Simulation summary

Crystal & Symmetry & System & measured & Method & Remark & Result \\
\hline
Cd1 S1 Se1 Zn1 & P-6m2, No. 187 & - & - & rev-vdW-DF2 & - & lowest optical phonon at the zone centre (negative if imaginary) 33.23 cm⁻¹ \\
As1 Li1 Rh1 Y1 & F-43m, No. 216 & fixed LiYRhSb cell & - & TM & - & calculated band gap 0.00 eV \\
Cd3 Hg1 Te6 Zn2 & Cm, No. 8 & +3% (100) biaxial strain, out-of-plane dimension fixed & - & PET-MAD-S 1.6 (machine-learned potential) & without LO-TO splitting & highest zone-center phonon 162 cm⁻¹ \\
Cd2 Se3 Te1 Zn2 & Pm, No. 6 & - & - & r2SCAN meta-GGA & without LO-TO splitting & highest zone-center phonon 202 cm⁻¹ \\
Ag1 Se3 Ta1 & Cmcm, No. 63 & - & - & BLYP & - & density of states within about 0.2 eV of the Fermi level 0.059 states/eV per atom \\
MnGaGe & P4/nmm & - & ordered moment = 1.66 μB (Cu2Sb type, for Mn, M(I) site) & AM05 & - & density of states within about 0.2 eV of the Fermi level 0.721 states/eV per atom; spin polarisation near the Fermi level -57.64 %; largest spin moment on one atom 1.712 μB \\
SrPd2As2 & Fmmm & - & - & DFT-LDA & - & density of states within about 0.4 eV of the Fermi level 0.410 states/eV per atom \\
Fe6 Ge1 Sn1 & P4/mmm, No. 123 & fixed Fe6AlGe cell & - & vdW-DF-cx+SOC & - & magnetic moment 1.57 μB per atom \\
K2 S1 Sb1 Sc1 Te3 & Pm, No. 6 & +1.2% uniaxial strain parallel to [001] & - & r2SCAN meta-GGA & - & static dielectric constant 21.0 \\
Be3 Cd1 Te6 Zn2 & P3m1, No. 156 & - & - & HSE06 hybrid DFT & - & calculated smallest direct gap 2.277 eV \\
V4C2AsSe & P-6m2 & - & - & r2SCAN meta-GGA & - & phonon-limited resistivity at 300 K 47.6 μΩ cm \\
tetragonal TaNi3 & - & +1.2% equibiaxial strain in (100) & unstrained TaNi3 (I4/mmm): volume = 12.26 Å³/atom (diffraction) & GGA-PBEsol & - & volume 12.0 Å³ per atom \\